Band gap, by material and method

Cu3AsS4 (I-42m): calculated: DFT-r2SCAN 0.00 eV; DFT-PBE 0.00 eV; DFT (LDA) 0.00 eV; DFT-HSE06 0.73 eV; r²SCANh 0.80 eV | measured: 1.2 eV
Sr3Ir2O7 (Ccce): calculated: DFT-r2SCAN 0.00 eV; DFT-PBE 0.00 eV; DFT-PBEsol 0.00 eV | measured: 0.13 eV (tetragonal Ruddlesden-Popper n=2, quoted earlier experiment); 0.1 eV (Ruddlesden-Popper n=2, single crystal, 10 K, reflectance and ellipsometry)
LiMn2O4 (Fd-3m): calculated: DFT-r2SCAN 0.00 eV; RPBE 0.00 eV; DFT-PBEsol 0.00 eV; DFT-PBE 0.00 eV | measured: 1.2 eV
NaAlSi (P4/nmm): calculated: DFT-PBEsol 0.00 eV; DFT (LDA) 0.00 eV; revPBE+D3(BJ) 0.00 eV; DFT-HSE06 0.00 eV; DFT-r2SCAN 0.00 eV | measured: 0 eV (a metal, no gap)
LaNi2Cu3 (P6/mmm): calculated: vdW-DF-C09 0.00 eV; DFT-PBEsol 0.00 eV; SCAN+rVV10 0.00 eV; DFT-r2SCAN 0.00 eV | measured: 0 eV (Haucke compound, a metal, no gap)
A15 V3Ir (Pm-3n): calculated: DFT (LDA) 0.00 eV; DFT-r2SCAN 0.00 eV; OFR2 0.00 eV; DFT-PBEsol 0.00 eV; DFT-PBE 0.00 eV | measured: 0 eV (A15, a metal, no gap)
UCu2Si2 (I4/mmm): calculated: DFT-PBE 0.00 eV; DFT-PBEsol 0.00 eV; DFT (LDA) 0.00 eV; DFT-HSE06 0.00 eV; DFT-r2SCAN 0.00 eV | measured: 0 eV (a metal, no gap)
orthorhombic Sb2Se3 (Pnma): calculated: GW (G0W0 from r²SCAN) 1.47 eV; DFT (LDA) 0.73 eV; DFT-PBE 0.78 eV; DFT-r2SCAN 1.14 eV; GW (G0W0 from HSE06) 1.46 eV | measured: 1.2 eV (orthorhombic, 0 K, approximate); 1.29 eV (orthorhombic, (Sb4Se6)n ribbons along c, single crystal, 300 K, optical absorption); 1.15 eV
Hg3AsSe4Br (P63mc): calculated: HSE06+D3 1.82 eV; r²SCAN+D4 1.49 eV; r²SCAN+rVV10 1.43 eV; DFT-HSE06 1.91 eV; HSEsol 1.95 eV | measured: 2.1 eV (optical gap, taken as an indirect gap, at an unstated temperature, from a Tauc plot of absorption, on a single crystal)
beta-NaFeO2-type LiGaS2: calculated: DFT-r2SCAN 3.66 eV; PBE0 4.94 eV; DFT-PBEsol 2.94 eV; DFT (LDA) 2.82 eV; DFT-HSE06 4.25 eV | measured: 4.15 eV; 3.93 eV (300 K, optical absorption); 4.02 eV (optical gap, at 80 K, from a Tauc plot of absorption, on a single crystal)
Pb7Sb8S19 (C2/c): calculated: r²SCAN+rVV10 1.30 eV | measured: 1.4 eV (heteromorphite)
U (Cmcm): calculated: BEEF-vdW 0.00 eV; DFT-r2SCAN 0.00 eV; DFT-PBEsol 0.00 eV; PBEsol+SOC 0.00 eV; DFT-HSE06 0.00 eV | measured: 0 eV (a metal, no gap)
α-ThSi2: calculated: DFT-PBE 0.00 eV; DFT-PBEsol 0.00 eV; r²SCAN+rVV10 0.00 eV; DFT (LDA) 0.00 eV; DFT-r2SCAN 0.00 eV | measured: 0 eV (a metal, no gap)
Yb3AuIn3Ge2 (P-62m): calculated: DFT-r2SCAN 0.00 eV; DFT-PBEsol 0.00 eV; DFT-HSE06 0.00 eV | measured: 0 eV (metallic, no gap)
SnWO4 (P213): calculated: TASK 4.28 eV; PBE0 5.70 eV; DFT-PBEsol 3.62 eV; DFT (LDA) 3.60 eV; DFT-r2SCAN 3.97 eV | measured: 2.6 eV (β, cubic)
Sr2V2O4(SeO3)3 (P21/c): calculated: DFT-HSE06 3.99 eV; DFT-r2SCAN 2.77 eV | measured: 2.96 eV (powder, UV-vis diffuse reflectance)